Simulation summary

K2MgPdF6 [P4/mmm, no. 123] by r²SCAN → mean atomic volume 14 Å³/atom
CsFe2O4 [P-62c, no. 190] by r2SCAN+U → mean atomic volume 18 Å³/atom
MnCr2TcO6 [R3, no. 146] by r2SCAN+U → mean atomic volume 10 Å³/atom
Li2GaAlS4 [I-4, no. 82] by HSEsol → mean atomic volume 20 Å³/atom
LuPdSn [F-43m, no. 216] by r²SCAN → mean atomic volume 23 Å³/atom
B3CN3 [R3m, no. 160] by r²SCAN → mean atomic volume 6 Å³/atom
TlSnF3 [P1, no. 1] by r2SCAN+rVV10 → mean atomic volume 19 Å³/atom
PbPd3O6 [Cmmm, no. 65] by r²SCAN → mean atomic volume 12 Å³/atom
MoTeS [Pnma] by r2SCAN+D4 → mean atomic volume 22 Å³/atom
OsO2 [C2/m, no. 12] by GGA-PBEsol → mean atomic volume 10 Å³/atom [measured: OsO2 (P42/mnm): volume = 10.75 Å³/atom (diffraction)]
MgZnS2 [Pna21] by GGA-PBE → mean atomic volume 22 Å³/atom
LiHgPO4 [P-421m] by r2SCAN+rVV10 → mean atomic volume 12 Å³/atom [measured: volume = 12.14 Å³/atom (293 K, diffraction)]